Simulation summary

Crystal; Symmetry; Case; measured; Method; Remark; Result
neodymium hafnium oxide; Fd-3m; -; -; LDA+U; -; total magnetic moment per atom 0.55 Bohr magnetons per atom
Y2AgO4; I4/mmm; -; -; MACE-MPA-0 (machine-learned potential); -; "Hill shear modulus 42.70 GPa; VRH Young's modulus 116.7 GPa; C11 320.2 GPa; C12 147.6 GPa; C13 49.62 GPa; C33 228.5 GPa"
Ti8Mo4CN3; P-3m1; -; -; WC; -; D(E) averaged from about 0.4 eV below to about 0.4 eV above EF 0.896 states/eV per atom
VReS3Te; P3m1; in the unit cell of MoReS3Te; -; vdW-DF-cx; -; "D(E) averaged from about 0.2 eV below to about 0.2 eV above EF 0.725 states/eV per atom; spin polarization P close to the Fermi level -24.53 %; max. atomic spin moment ms 0.616 Bohr magnetons"
brannerite-type zinc metavanadate; -; uniaxially strained by -2.4% along [010]; -; LDA; doubtful; average electron effective mass 2.00 mₑ
dipotassium tritelluride; Pnma; -; -; HSE06; doubtful: the k-points may have missed a band edge, or a crossing of bands; calculated VBM–CBM gap 1.40 eV
NaSbTe2; R-3m; -; NaSbTe2 (alloy, Fm-3m): band gap 0.47 eV; HSE06@PBE; -; calculated direct band gap 1.492 eV
MnCoNi6; P4/mmm; -; -; SevenNet-0 (machine-learned potential); -; incompressibility 184 GPa